Simulation summary

PBEsol run on Cs2NaAlCl6 (space group Fm-3m) finished: lowest zone-center optical phonon frequency (negative if imaginary) = 52.19 1/cm, isotropic average of the lattice thermal conductivity tensor at room temperature = 0.660 W/mK, mean κ_lat of the monoisotopic crystal at room temperature = 0.662 W/mK
PBEsol run on In2Al2PSb3 (space group P-4m2) finished: E_f = -0.11 eV/atom
PBEsol run on Zr3RhGa5 (space group P-62m) finished: lowest zone-center optical phonon frequency (negative if imaginary) = 122.2 1/cm, 300 K lattice-scattering resistivity in the basal plane = 54.75 μΩ cm, phonon resistivity ρ_ph parallel to c at room temperature = 36.05 μΩ cm, λ = 0.340, electron mean free path λ (300 K) = 5.472 nm
r2SCAN run on P2O3 (space group Fdd2) finished: static relative permittivity = 4.9 [experiment: P2O3 (P21/m): static permittivity = 3.2 (295 K, solid at melting point, slightly impure sample)]
LDA run on TlMgGaCl6 (space group P312) finished: E_f = -1.49 eV/atom
mBJ run on MgIn2SeSTe2 (space group P1) (remark: doubtful) finished: harmonic average of the effective mass of holes over crystal directions = 0.430 m_0
r2SCAN-L run on InScO2 (space group R-3m) finished: volume per atom = 15.4 Å³/atom
HSE06 run on KRhTeSe (space group R3m) finished: calculated E_g = 1.45 eV
r2SCAN run on SrAl2Te4 (space group P4/nbm), biaxially strained by -3% in the (110) plane finished: lowest zone-center optical phonon frequency (negative if imaginary) = 40.99 1/cm, average electronic part of the relative permittivity = 6.629, direction-averaged n(0) = 2.575
GFN1-xTB (tight binding) run on Si5C3 (space group Amm2), at 8 GPa finished: DOS within ~0.2 eV of E_F = 0.221 states/eV per atom
r2SCAN run on TaNb2Au3 (space group P4/mmm), lattice fixed to that of TaNb2Rh3 finished: DOS within ~0.2 eV of E_F = 0.602 states/eV per atom, unscreened plasma energy averaged over polarisation directions = 7.017 eV, free-carrier plasma energy in the ab plane = 7.758 eV, c-axis unscreened plasma energy = 5.228 eV, direction-averaged ρλ = 7.403 10⁻¹⁶ Ω m², product of resistivity and electron mean free path in the ab plane = 5.829 10⁻¹⁶ Ω m²
r2SCAN+rVV10 run on GeBi2Te4 (space group R-3m) finished: volume per atom = 32.5 Å³/atom [experiment: volume = 29.61 Å³/atom (diffraction)]
HSEsol run on Y2Au2Ga (space group Cmmm) finished: lowest zone-center optical phonon frequency (negative if imaginary) = 71.74 1/cm
PBEsol run on Ba4LiZn3Ge4 (space group I-42m) finished: volume per atom = 25.6 Å³/atom
TASK run on bcc V, uniaxial strain ε = -1.5% along [111] finished: mean Fermi velocity ⟨v_F⟩ = 4.338 10⁵ m/s, unscreened plasma energy averaged over polarisation directions = 8.384 eV, free-carrier plasma energy in the ab plane = 8.386 eV, c-axis unscreened plasma energy = 8.379 eV, direction-averaged ρλ = 3.533 10⁻¹⁶ Ω m², product of resistivity and electron mean free path in the ab plane = 3.503 10⁻¹⁶ Ω m² [experiment: unstrained V (Im-3m): plasma energy = 5.16 eV (Drude fit by eye to infrared optical constants), plasma energy = 5.2 eV, plasma energy = 4.92 eV (from infrared Drude fit, optical)]
HSE06 run on AuPd3 (space group I4/mmm) finished: volume per atom = 15.6 Å³/atom